Simulation summary

Ni2PdFe (R3m); EAM (force field); c44: 46.61 GPa; Voigt-Reuss-Hill Poisson ratio ν_VRH: 0.341; v_L (polycrystal): 4.776 km/s; polycrystalline shear wave velocity: 2.344 km/s; Debye characteristic temperature from elastic data: 340.0 K
ZnGd3C (Pm-3m); DFT (PBE); total magnetic moment per atom: 4.5 μB per atom
Bi3SbS6, sheet; rSCAN; calculated E_g: 1.1 eV
Sn3VS7Se (P3m1), +1% (0001) biaxial strain; rev-vdW-DF2; total magnetic moment per atom: 0.1 μB per atom
Al2SeS (R3m); PBE+D3(BJ); bulk modulus: 32 GPa
B2NSb (Amm2); PBE+D3(BJ); volume: 14 Å3/atom
GeBiSbS4, sheet; DFT-LDA (remark: doubtful); work function: 6.1 eV
Mn3Cu3HgAl5 (P4mm); MACE-MPA-0 (machine-learned potential); lowest zone-center optical phonon frequency (negative if imaginary): 43.58 1/cm
TiNb2Ta2C5 (Cm), -2.4% (010) biaxial strain; DFT (PBE); density of electronic states g(E) within roughly 0.2 eV on either side of the Fermi level: 0.310 states/eV per atom; strain energy E_s: 26.98 meV per atom; average in-plane normal stress (+ tensile, − compressive): -16.59 GPa
FePbO2 (P4/mmm); MACE-MPA-0 (machine-learned potential) (remark: doubtful: it relaxed to a cell whose proportions differ from the given one's by over 8%); volume: 15 Å3/atom
hcp zinc (P63/mmc), -2% strain applied along the [0001] axis; PET-OMat-S (machine-learned potential); volume: 15 Å3/atom; vs observed: unstrained Zn (P63/mmc): volume = 15.21 Å³/atom (diffraction)
Sc2YN3 (I4/mmm), +2.4% (001) biaxial strain; DFT (r2SCAN); lattice strain Δd/d_0 of the (001) planes: -1.166 %
WSeTe, sheet, under an in-plane biaxial strain of -1%; DFT (PBEsol); average nearest-neighbor distance: 2.588 Å; distance between the outermost atomic planes: 3.521 Å; minimum distance from W to its nearest neighbors: 2.531 Å; distance from tungsten to the furthest atom in its first coordination sphere: 2.700 Å
Cu2HgBr4 (I-42m); PET-OMAD-S (machine-learned potential); shear modulus (VRH average): 6.21 GPa; aggregate Young's modulus Y (VRH): 16.62 GPa; c11: 23.68 GPa; c12: 18.06 GPa; c13: 13.77 GPa; c33: 19.13 GPa
titanium trifluoride, sheet, under an in-plane biaxial strain of -1%; WC; total magnetic moment per atom: 0.2 μB per atom
Ta3SnS6 (P63/mcm); r²SCAN+rVV10; density of electronic states g(E) within roughly 0.4 eV on either side of the Fermi level: 0.237 states/eV per atom
ordered Ca0.5Sr0.5O2 (I422); DFT (PBEsol); unit cell dimension a: 4.851 Å; c-axis length: 6.307 Å; density: 4.290 g/cm^3; average nearest-neighbor distance: 1.832 Å; minimum distance from O to its nearest neighbors: 1.486 Å; distance from oxygen to the furthest atom in its first coordination sphere: 1.486 Å
Ta2SiS (Amm2); PET-OMat-S (machine-learned potential) (remark: without LO-TO splitting); highest optical phonon frequency at Γ: 467 1/cm
In4TeSe2S (R3m); PBE+D3(BJ); calculated E_g: 0.3 eV
NbTi2Zr2N5 (Immm); LAK; density of electronic states g(E) within roughly 0.2 eV on either side of the Fermi level: 0.402 states/eV per atom
A-lanthanum oxide, +1% strain applied along the [0001] axis; GW (G₀W₀@PBEsol); calculated minimum direct band gap: 5.598 eV; vs observed: La2O3 (C-form, Ia-3): optical gap = 5.6 eV (film, onset of strong absorption, UV absorption edge)
SnKAsCl2 (P-6m2); PET-OMat-S (machine-learned potential); shear modulus (VRH average): 5.98 GPa; aggregate Young's modulus Y (VRH): 16.10 GPa; c11: 23.72 GPa; c12: 16.99 GPa; c13: 8.47 GPa; c33: 42.87 GPa
wurtzite germanium carbide (P63mc); GW (G₀W₀@PBEsol); calculated minimum direct band gap: 3.712 eV
PtNi2 (Immm); DFT (PBEsol); total magnetic moment per atom: 0.6 μB per atom
Ti2LaCaO6 (Fm-3m); DFT (PBE) (remark: without LO-TO splitting); highest optical phonon frequency at Γ: 777 1/cm
BiNaO2 (R-3m); PBE0@PBE; calculated E_g: 2.6 eV
HfNbC2 (P4/mmm), on the lattice of TaNbC2; DFT (PBE); density of electronic states g(E) within roughly 0.2 eV on either side of the Fermi level: 0.288 states/eV per atom; mean Fermi speed: 7.159 10⁵ m/s; shear modulus (VRH average): 231.9 GPa; aggregate Young's modulus Y (VRH): 567.1 GPa; c11: 631.2 GPa; c12: 255.9 GPa
NbBa2ScO6 (P4/mmm), +3% (001) biaxial strain; DFT (PBEsol); lattice strain Δd/d_0 of the (001) planes: -1.672 %
ordered Cd1.5Mg0.5SnO3 (P4mm); LAK; calculated E_g: 0.2 eV
ordered AlIn0.5Ga0.5O3 (R3), using the Sc2InGaO6 cell parameters; HSEsol; calculated minimum direct band gap: 3.632 eV
Si5CGe4 (Imm2), +1.5% (001) biaxial strain; GFN1-xTB (tight binding); strain energy E_s: 3.679 meV per atom; average in-plane normal stress (+ tensile, − compressive): 1.915 GPa
Mo2Ta2TiSe10 (P3m1); vdW-DF-cx; E_form: -0.7 eV per atom